First-principles data

| Crystal | Space group | Case | measured | Functional | Remark | Result |
|---|---|---|---|---|---|---|
| Ge₅Si₂C₃ (11-20) surface | R3m | 3.5 Å film | - | LDA | doubtful: it includes the strain energy of another functional's geometry | surface formation energy 0.77 J/m² |
| CsO (010) surface | Immm | 6.4 Å film | - | HSE06@PBE | - | ionization energy 3.57 eV |
| Si₃CGe₂ | I-4m2 | B_C, 1 in 5 | - | PBEsol | - | cell length a 3.607 Å; unit cell dimension c 15.81 Å; ⟨dNN⟩ (dopant site, 4-fold coordination) 2.127 Å; lattice volume change on a per-atom basis 1.096 % |
| ScGaAl₂O₆ | R3 | - | - | B3LYP | - | theoretical E_gap 7.01 eV |
| CoNi₃Si₈ | Pm-3m | V_Si⁰, 24-atom cell, from the pure elements | - | PBE | doubtful: it includes the strain energy of another functional's geometry | energy of formation 1.30 eV |
| Th2CoN3 | Immm | (100) surface, 7.0 Å film | - | PBEsol | - | electron work function 3.30 eV |
| ScLiSn | F-43m | V_Sc⁰, 24-atom cell | - | PBE | - | DOS within ~0.4 eV of EF 0.399 states/eV per atom |
| IrCo | C2/m | - | - | PBEsol | - | DOS within ~0.2 eV of EF 1.277 states/eV per atom; average Fermi velocity 3.570 10⁵ m/s; degree of spin polarisation around EF -13.00 %; highest spin moment of any atom 0.944 Bohr magnetons |
| Si₂CO₂ | I-4m2 | free-standing 2D crystal, 3 layers | - | HSE06@PBE | - | conduction band minimum below the vacuum level 3.98 eV |
| PbCdSSe (11-20) surface | R3m | 4.0 Å film | - | LDA | - | theoretical E_gap 1.61 eV |
| Al₄B₂As₃Sb₃ | P3m1 | As_Sb⁰ (next to 3 Al and 1 B), 36-atom cell | - | PBEsol | - | theoretical energy separation between the highest filled and lowest empty states 0.000 eV |
| Suzuki-type Na₆MnCl₈ | - | - | - | PBEsol | - | highest spin moment of any atom 4.337 Bohr magnetons |
| α-cristobalite SiO₂ (001) surface | P4₁2₁2 | 8.8 Å film | bulk SiO2 (P42/mnm): optical gap 8.75 eV (single crystal, 290 K, optical absorption threshold) | HSE06@PBE | - | theoretical smallest valence-to-conduction band gap at the same k-point 5.595 eV |
| PdNiSi₂ (001) surface | P2₁/m | 17.8 Å film | - | r2SCAN | doubtful: it includes the strain energy of another functional's geometry | surface formation energy 1.78 J/m² |
| AlB₂ (11-20) surface | P6/mmm | 9.0 Å film | - | LDA | - | DOS within ~0.2 eV of EF 0.175 states/eV per atom |
| In₂Ga₂Al₂SbAs₅ | C2 | - | - | MACE-MPA-0 (machine-learned potential) | - | average volume per atom 26.5 Å3/atom |
| Re2C | P63/mmc | - | - | r2SCAN | - | DOS within ~0.2 eV of EF 0.216 states/eV per atom |
| PtSn4-type IrSn₄ (001) surface | - | 6.3 Å film | - | PBEsol | - | electron work function 4.21 eV |
| Nb₂Sn₂S₅ClSe₂ | Cm | close pair | - | PBE+D3(BJ) | - | DOS within ~0.4 eV of EF 0.299 states/eV per atom |
| SiGe | R3m | Ge_Si⁰ (next to 1 Ge and 3 Si), under +2.4% of biaxial strain in the (0001) plane ({111} on the underlying cubic axes), 32-atom cell, Si-rich | - | LDA | - | energy of formation -0.14 eV |
| WMoN₂ (11-20) surface | P3m1 | 8.7 Å film | - | PBEsol | - | surface formation energy 1.53 J/m² |
| InN (11-20) surface | - | 5.3 Å film | - | PBE | - | ionization energy 5.26 eV |
| Cs2PdI6 | I4/mmm | (100) surface, 4.6 Å film | - | r2SCAN | - | ionization energy 5.98 eV |
| TaAsBr | - | V_Ta⁰ in a sheet, 36-atom cell, from the pure elements | - | PET-OMat-S (machine-learned potential) | - | energy of formation 1.37 eV |
| In3P2As | Imm2 | (010) surface, 18.9 Å film | - | r2SCAN | - | ionization energy 5.24 eV |
| GaAlN2 | R3m | (11-20) surface, 7.8 Å film | - | HSEsol | - | ionization energy 6.43 eV |
| MgCdSn₂O₆ | R3 | V_Mg⁰, 40-atom cell | - | PBE | - | theoretical largest energy gap near the Fermi level 1.678 eV; theoretical energy separation between the highest filled and lowest empty states 0.000 eV |
| Ge₃Sn₅ | Cm | - | - | PW91 | - | theoretical E_gap 0.00 eV |
| SnSSe | Cm | sheet, 1 layer | - | r2SCAN+D3(BJ) | - | ⟨dNN⟩ 2.615 Å; vertical height h between the lowest and highest atoms 3.271 Å; cell length a 3.741 Å; b 19.39 Å |
| HfTa2Nb2C5 | Cm | neutral C vacancy (site 5 of 5), 30-atom cell | - | PBEsol | - | DOS within ~0.4 eV of EF 0.342 states/eV per atom |
| 1T-HfSe₂ | P-3m1 | free-standing 2D crystal, 1 layer | bulk HfSe2 (1T, P-3m1): smallest direct gap 2.02 eV (reflectivity) | PBE0@PBE | - | theoretical smallest valence-to-conduction band gap at the same k-point 3.113 eV |
| MgSiO₃ | C2/m | V_Mg⁰, 30-atom cell | undoped MgSiO3 (enstatite, Pbca): band gap 8.8 eV (300 K, normal-incidence specular reflectance) | PBEsol | - | theoretical largest energy gap near the Fermi level 4.216 eV; theoretical energy separation between the highest filled and lowest empty states 0.000 eV |